* LaRuSi$_{2}$ (P2$_{1}$/m, No. 11): PBEsol, Reuss's bound at 300 K B$_{R}$ (300 K, PBEsol) 124.3 GPa
* Zr$_{3}$B$_{5}$C (P$\bar{6}$2m, No. 189): PBEsol, Reuss's bound at 300 K B$_{R}$ (300 K, PBEsol) 247 GPa
* ZrGe (Fm$\bar{3}$m, No. 225): PBEsol, Reuss's bound at 300 K B$_{R}$ (300 K, PBEsol) 116 GPa
* NaSbTe$_{2}$ (R$\bar{3}$m, No. 166): PBEsol, Reuss's bound at 300 K B$_{R}$ (300 K, PBEsol) 28 GPa
* YBe$_{2}$ (Fd$\bar{3}$m, No. 227): PBEsol, Reuss's bound at 300 K B$_{R}$ (300 K, PBEsol) 72 GPa
* NdGaSb$_{2}$ (I$\bar{4}$2d, No. 122): PBEsol, Reuss's bound at 300 K B$_{R}$ (300 K, PBEsol) 63.5 GPa
* BaTaNbO$_{6}$ (P3, No. 143): PBEsol, Reuss's bound at 300 K B$_{R}$ (300 K, PBEsol) 79.2 GPa
* Ti$_{3}$B$_{4}$ (Immm, No. 71): PBEsol, Reuss's bound at 300 K B$_{R}$ (300 K, PBEsol) 227 GPa
* Li4Ti11B6O12 (P321): PBEsol, Reuss's bound at 300 K B$_{R}$ (300 K, PBEsol) 196.2 GPa
* Ac$_{4}$PdTl$_{12}$ (Im$\bar{3}$m, No. 229): PBEsol, Reuss's bound at 300 K B$_{R}$ (300 K, PBEsol) 49.1 GPa
* α-LiAlO2 (R-3m): PBEsol, Reuss's bound at 300 K B$_{R}$ (300 K, PBEsol) 132 GPa
* YbRhIn$_{4}$ (Pmma, No. 51): PBEsol, Reuss's bound at 300 K B$_{R}$ (300 K, PBEsol) 69.7 GPa
* GdCo2B6 (Immm): PBEsol, Reuss's bound at 300 K B$_{R}$ (300 K, PBEsol) 232.1 GPa
* Sr$_{2}$PmAlO$_{5}$ (P4mm, No. 99): PBEsol, Reuss's bound at 300 K B$_{R}$ (300 K, PBEsol) 123 GPa
* C40 TiSi2 (P6222): PBEsol, Reuss's bound at 300 K B$_{R}$ (300 K, PBEsol) 147 GPa [observed: TiSi2 (Fddd): bulk modulus = 148.9 GPa (single crystal, Hill average of Nakamura's measured elastic constants)]
* ZrRuSb (F$\bar{4}$3m, No. 216): PBEsol, Reuss's bound at 300 K B$_{R}$ (300 K, PBEsol) 146 GPa
* ordered Ba$_{0.5}$Sr$_{0.5}$ (Pm$\bar{3}$m, No. 221): PBEsol, Reuss's bound at 300 K B$_{R}$ (300 K, PBEsol) 10.1 GPa
* rock-salt ScP (Fm$\bar{3}$m, No. 225): PBEsol, Reuss's bound at 300 K B$_{R}$ (300 K, PBEsol) 100 GPa
* Ga$_{2}$Al$_{5}$Ge$_{3}$Sb$_{6}$ (Imm2, No. 44): PBEsol, Reuss's bound at 300 K B$_{R}$ (300 K, PBEsol) 52.6 GPa
* Sc$_{2}$Ni$_{4}$PbSn (P4/mmm, No. 123): PBEsol, Reuss's bound at 300 K B$_{R}$ (300 K, PBEsol) 127 GPa
* LaAlSi (I4$_{1}$md, No. 109): PBEsol, Reuss's bound at 300 K B$_{R}$ (300 K, PBEsol) 80 GPa
* LiLuCo$_{2}$B$_{8}$ (Amm2, No. 38): PBEsol, Reuss's bound at 300 K B$_{R}$ (300 K, PBEsol) 201 GPa
* MoZn$_{9}$ (P$\bar{3}$m1, No. 164): PBEsol, Reuss's bound at 300 K B$_{R}$ (300 K, PBEsol) 104.3 GPa
* CuZn$_{3}$ (Pnma, No. 62): PBEsol, Reuss's bound at 300 K B$_{R}$ (300 K, PBEsol) 102.2 GPa
* B1 NdP: PBEsol, Reuss's bound at 300 K B$_{R}$ (300 K, PBEsol) 82 GPa
* PrOs$_{2}$B$_{2}$ (Fddd, No. 70): PBEsol, Reuss's bound at 300 K B$_{R}$ (300 K, PBEsol) 200 GPa
* NaCl-type TbAs: PBEsol, Reuss's bound at 300 K B$_{R}$ (300 K, PBEsol) 80.7 GPa
* AlB2-type ScB$_{2}$: PBEsol, Reuss's bound at 300 K B$_{R}$ (300 K, PBEsol) 192 GPa [observed: bulk modulus = 196 GPa (powder, high-pressure X-ray diffraction)]
* skutterudite CeOs$_{4}$P$_{12}$: PBEsol, Reuss's bound at 300 K B$_{R}$ (300 K, PBEsol) 185.9 GPa [observed: bulk modulus = 150 GPa (filled skutterudite, LaFe4P12 type, x-ray diffraction)]
* La$_{3}$TiBi$_{5}$ (P6$_{3}$/mcm, No. 193): PBEsol, Reuss's bound at 300 K B$_{R}$ (300 K, PBEsol) 57.5 GPa
* La$_{4}$Pt$_{3}$ (I$\bar{4}$3d, No. 220): PBEsol, Reuss's bound at 300 K B$_{R}$ (300 K, PBEsol) 65.2 GPa
* NdOsRhB$_{2}$ (Fdd2, No. 43): PBEsol, Reuss's bound at 300 K B$_{R}$ (300 K, PBEsol) 187 GPa